Calculated properties

rev-vdW-DF2 gives chalcopyrite ZnSiSb2 a volume of 28.6 Å³/atom.
OFR2 gives Cd2HgZnSe4 in #25 a volume of 26.8 Å³/atom.
DFT-PBEsol predicts that TlCu3SeS in #12 has a volume of 18.1 Å³/atom.
PET-OMAD-S (machine-learned potential) gives Na2ZnGeCl6 in #146 a volume of 25.7 Å³/atom.
r2SCAN0 gives orthorhombic LaInO3 in #62 a volume of 13.8 Å³/atom. Experiment gives it a volume of 13.97 Å³/atom (295 K, diffraction).
MACE-MPA-0 (machine-learned potential) predicts that wurtzite InP in P63mc has a volume of 26.7 Å³/atom. Measurements on InP (F-43m) find a volume of 25.03 Å³/atom (diffraction).
DFT-PBEsol gives CuIn4AlTe8 in #111 a volume of 32.9 Å³/atom.
SG4 gives La2TaNb3Au4 in #21 a volume of 21.2 Å³/atom.
PET-OMAD-S (machine-learned potential) gives CaCdC2N4 in #166 (m/n superlattice, m = 2, n = 2) a volume of 13.6 Å³/atom.
rVV10 predicts that Hf4PdAl in #97 has a volume of 20.3 Å³/atom.
DFT-HSE06 predicts that Nb3V3Ir2 in #155 has a volume of 15.1 Å³/atom.
PET-OMat-S (machine-learned potential) predicts that Cd4PbS4Se in #160 has a volume of 28.7 Å³/atom.
LAK gives Li2ScO2F in P-3m1 a volume of 9.7 Å³/atom.
DFT (LDA) predicts that ordered GaSe0.75S1.25 in #1 has a volume of 21.4 Å³/atom.
DFT-PBEsol predicts that Li3Lu2ScTe6 in P-31m has a volume of 25.8 Å³/atom.
HISS gives Pb2CaSbBr2Cl in #123 a volume of 34.1 Å³/atom.
GFN1-xTB (tight binding) predicts that ordered Ge0.625Si0.375 in #160 (+1.2% axial strain in the [11-20] direction) has a volume of 23.6 Å³/atom.
DFT-PBEsol gives In2Si in #12 a volume of 22.5 Å³/atom.
DFT-PBEsol gives Ge2N2O in #9 a volume of 13.3 Å³/atom. Measurements on Ge2N2O (Cmc21) find a volume of 13.68 Å³/atom (diffraction).
MACE-MPA-0 (machine-learned potential) predicts that Co4Ag in Immm has a volume of 12.5 Å³/atom.
r2SCAN+D3(BJ) gives 1T-HfSe2 (+0.8% axial strain in the [1-100] direction) a volume of 25.4 Å³/atom.
DFT-PBEsol predicts that W4Cr in #87 has a volume of 14.9 Å³/atom.
SevenNet-0+D3(BJ) (machine-learned potential) predicts that InGaS2Se in #8 has a volume of 23.9 Å³/atom.
GFN1-xTB (tight binding) gives SnSiGe2 in P3m1 (at 1.5 GPa) a volume of 25.0 Å³/atom.
DFT-PBEsol gives Ta4GaC2P in #187 a volume of 13.6 Å³/atom.
DFT-HSE06 gives HfTi3C2N2 in #139 a volume of 10.3 Å³/atom.
DFT-r2SCAN gives Zn5S2SeTe2 in Cm (+2% biaxial strain in the (001) plane) a volume of 24.0 Å³/atom.
vdW-DF2 predicts that ZrIrCoAl in F-43m has a volume of 16.2 Å³/atom.
HISS predicts that ScFeGa5 in P4/mmm has a volume of 15.7 Å³/atom.
optB88-vdW predicts that Li2TeIBr5 in #8 has a volume of 29.3 Å³/atom.
DFT-PBEsol gives Cu2TlBSe4 in #82 a volume of 20.6 Å³/atom.
MACE-MPA-0 (machine-learned potential) gives TaAu in #67 a volume of 18.0 Å³/atom.